Computed values

formula	space group	case	functional	volume [Å³ per atom]	observed
WN2 (tungsten dinitride)	P-6m2, #187	+1.2% biaxial strain in the (10-10) plane	r²SCAN	9.7	unstrained WN2 (R-3m): volume 13.18 Å³/atom (diffraction)
MoB	I41/amd	-	LDA	10.0	volume 10.23 Å³/atom (diffraction)
SiTeI	C2/m, #12	-	r2SCAN+D3(BJ)	35.6	-
InGa6P5As2	R3m	-2.25% uniaxial strain along [11-20]	PET-OMat-S (machine-learned potential)	22.2	-
Sn2PbSi	P3m1, #156	-	r2SCAN+SOC	32.4	-
WTi3C4	Amm2, #38	-	r²SCAN	13.0	-
BP	P63/mmc	at 2 GPa	optB88-vdW	10.5	BP (F-43m) at ambient pressure: volume 11.68 Å³/atom (diffraction)
Mo2H	I4_1/amd, #141	-	PET-MAD-S 1.6 (machine-learned potential)	11.2	-
ferroelectric lithium tantalate	R3c, #161	-	GGA-PBEsol	10.5	volume 10.56 Å³/atom (diffraction)
B2NP	R3m, #160	+1.5% biaxial strain in the (10-10) plane	r²SCAN	9.0	-
CaMoN2	P63/mmc	-	r²SCAN	11.3	-
ordered Cd0.5Hg0.5Se0.5Te0.5	P-6m2, #187	-	r2SCAN+rVV10	33.6	-